Calculated properties

## orthorhombic LiGaH4 (Cmcm)
r²SCAN results
atomic volume: 11.2 Å³/atom

## monoclinic Cs3Co2F9 (C2/c)
r2SCAN+U results
atomic volume: 18.0 Å³/atom

## Bi3ScO6 (R-3)
r²SCAN results
atomic volume: 15.3 Å³/atom

## monoclinic SnTe5 (P2/m)
GGA-PBEsol results
atomic volume: 31.1 Å³/atom

## rhombohedral HfTi2N2 (R-3m)
r²SCAN results
atomic volume: 12.1 Å³/atom

## monoclinic Na2ZnO2 (P2_1/c)
r²SCAN results
atomic volume: 12.9 Å³/atom

## tetragonal CePd2Ge2 (I4/mmm)
r²SCAN results
atomic volume: 19.1 Å³/atom

## olivine-type LiMnAsO4
r2SCAN+U results
atomic volume: 11.6 Å³/atom

## tetragonal MnIrO4 (I4_1md)
r²SCAN results
atomic volume: 9.9 Å³/atom

## cubic Mn2VGe (Fm-3m)
r²SCAN results
atomic volume: 13.9 Å³/atom

## orthorhombic SrZnO2 (Pnma)
r2SCANh results
atomic volume: 13.7 Å³/atom
expt.: volume 13.90 Å³/atom (diffraction)

## orthorhombic KLi2FeO3 (Cmcm)
r2SCAN+U results
atomic volume: 12.1 Å³/atom